Simulation summary

r²SCAN+U predicts that geikielite (MgTiO3) [R-3] has a volume of 10 Å³ per atom. When MgTiO3 (R-3) is measured, the volume is 10.25 Å³/atom (diffraction). DFT (LDA) gives cubic CuYZn12 [Fm-3c] a volume of 14 Å³ per atom. DFT-r2SCAN gives tetragonal LaNi2B2C (lanthanum nickel borocarbide) [I4/mmm] a volume of 12 Å³ per atom. DFT-r2SCAN gives Mg2Zn2RuMo5N10 [P63/mmc] a volume of 10 Å³ per atom. DFT-r2SCAN predicts that cubic dititanium carbide has a volume of 13 Å³ per atom. r²SCAN+rVV10 predicts that rhombohedral Cu3ITe3Ti [R3m] has a volume of 26 Å³ per atom. DFT-r2SCAN gives monoclinic Be2O8Si3 [C2] a volume of 12 Å³ per atom. DFT-r2SCAN predicts that orthorhombic B4CrFeNi2 [Pmm2] has a volume of 8 Å³ per atom. r²SCAN+rVV10 predicts that Pt2InAs [P-6m2] has a volume of 19 Å³ per atom. DFT-r2SCAN gives trigonal Cs2Mo3O12Ti [P321] a volume of 21 Å³ per atom. DFT-r2SCAN gives tetragonal BBe12C5 [P4/nmm] a volume of 7 Å³ per atom. DFT-r2SCAN predicts that CoNiPtSi6 [Imm2] has a volume of 14 Å³ per atom. DFT-r2SCAN gives trigonal Nb2N (diniobium nitride) [P-3m1] a volume of 14 Å³ per atom. DFT-r2SCAN gives Zn2NCl [Pna21] a volume of 17 Å³ per atom. DFT-r2SCAN gives triclinic Ca4HfN4 [P-1] a volume of 17 Å³ per atom. DFT-r2SCAN predicts that tetragonal C4OYZr4 [I4/m] has a volume of 13 Å³ per atom.